## TmOF (R-3m)
r²SCAN results
remark: 4f moments left out
net moment: 0.00 μB per atom

## RbKSi2H6 (R3m)
PBE results
energy of formation: -0.10 eV per atom

## La3CuTiS7 (P63)
r²SCAN results
bulk modulus: 64 GPa

## PbO2 (Fm-3m)
PBE results
volume: 13.2 Å³ per atom
measured: PbO2 (P42/mnm): volume 13.87 Å³/atom (diffraction)

## RbNi3Sn5 (P6/mmm), (0001) surface, another cut, no spin
PBE results
surface energy: 0.29 J/m²

## TiC/HfO2 (1.8 nm)/SiO2 (0.7 nm) with 3 N in the oxygen plane and 4 Hf in the contact plane
Our DFT code (PBE) results
threshold voltage: -0.406 V
effective work function: 3.80 eV
work of separation: 7.95 J/m²

## Heusler Rh2MnGe (Fm-3m)
r²SCAN results
volume: 13.8 Å³ per atom

## PbBiO(PO4) (P-1)
r²SCAN results
volume: 15.3 Å³ per atom

## ThOsIrSi2 (P4/nmm), (001) surface
RPBE results
adsorption energy of N by RPBE: -0.49 eV
adsorption energy of O by RPBE: -1.65 eV
adsorption energy of N less that of O by RPBE: 1.16 eV

## LaOS (Cmce)
G0W0 with spin-orbit coupling results
computed band gap: 3.20 eV
measured: optical gap 2.56 eV (the onset of absorption within the sulphur pairs, at an unstated temperature, by diffuse reflectance, on a powder)

## NbIBr (F-43m)
r²SCAN results
net moment: 0.00 μB per atom

## ZrTa4Si4 (P21), no spin
r2SCAN+rVV10 results
density: 10.76 g/cm³
cohesive energy: 7.21 eV/atom
states at Fermi level: 0.445 per eV per atom

## ballistically displaced Ga in GaAs subjected to −2.5% strain
PBEsol with the dimer method results
barrier against return: 0.383 eV

## CdSnF6 (R-3)
an optimally tuned hybrid (PBE-based) results
tuned share of exact exchange at short range: 41.5 %
spread of the Wannier function that it's tuned on: 0.56 Å²

## wurtzite (2H) AlGa3N4 layer 10 µm thick with a dopant density of 7 × 10^15 cm^-3
VASP (PBE) results
breakdown voltage: 1870 V
log10 of the tunnelling current at breakdown: -3.37 A/cm²
electrons' drift velocity at breakdown: 1.02 10⁷ cm/s

## B2 HfOs
r²SCAN results
density: 17.93 g/cm³
energy above competing phases: -236 meV/atom
cohesive energy: 8.01 eV/atom
states at Fermi level: 0.13 per eV per atom

## Th2Ru2Al (Immm), (011) face
r²SCAN results
work function: 2.98 eV

## Ge-doped Si(001) with −4% applied strain in H ambient (Δμ_H = −0.4 eV)
r²SCAN results
surface energy: 0.721 J/m²
clearing potential: -1.02 eV
distance to a phase boundary: 0.30 eV
segregation energy: -0.0171 eV

## KAuS (Cmcm)
r2SCAN+rVV10 results
volume: 26.3 Å³ per atom
measured: volume 26.89 Å³/atom (diffraction)

## Cl–Si–CH2–Si–CH3 dimer at ε = +1.5%
Quantum ESPRESSO (PBE, equivalent core) results
Si 2p shift of the left atom: 0.78 eV
Si 2p shift of the right atom: 0.35 eV

## N-segregated Σ5(310) GB in V
VASP (PBEsol) results
boundary energy: 0.655 J/m²
segregation energy: -0.811 eV per solute
embrittling potency: -0.419 eV per solute
segregation energy of the least bound solute: -0.811 eV

## PdSO4 (C2/c)
r²SCAN results
net moment: 0.00 μB per atom

## LaIr2Al2 (P4/nmm), (101) face
r²SCAN results
work function: 3.31 eV

## LuInI4 (C2/m), (100) surface
band alignment in G0W0 (on r2SCAN's bands) results
ionisation energy by G0W0 at the most stable face: 6.46 eV
electron affinity by G0W0: 3.54 eV